{"formula": "hafnium niobium tungsten nitride Hf3Nb2WN6", "sg": "Cmmm, No. 65", "xc": "GGA-PBEsol", "unit-cell parameter a [Å]": 4.424, "b-axis length [Å]": 13.24, "lattice parameter c [Å]": 4.430, "density [g/cm3]": 12.66, "average nearest-neighbour interatomic distance [Å]": 2.198, "minimum distance from N to its nearest neighbors [Å]": 2.178}
{"formula": "sodium lithium niobium oxide NaLiNb2O6", "sg": "R3, No. 146", "xc": "vdW-DF-C09", "mean atomic volume [Å³ per atom]": 11}
{"formula": "SbI3Cl8", "sg": "P-1", "xc": "PBE+D3", "mean atomic volume [Å³ per atom]": 33, "measured": "volume 31.29 Å³/atom (diffraction)"}
{"formula": "NaTmO2", "sg": "I41/amd", "case": "+1.5% biaxial strain in the (001) plane", "xc": "GGA-PBE", "mean atomic volume [Å³ per atom]": 14}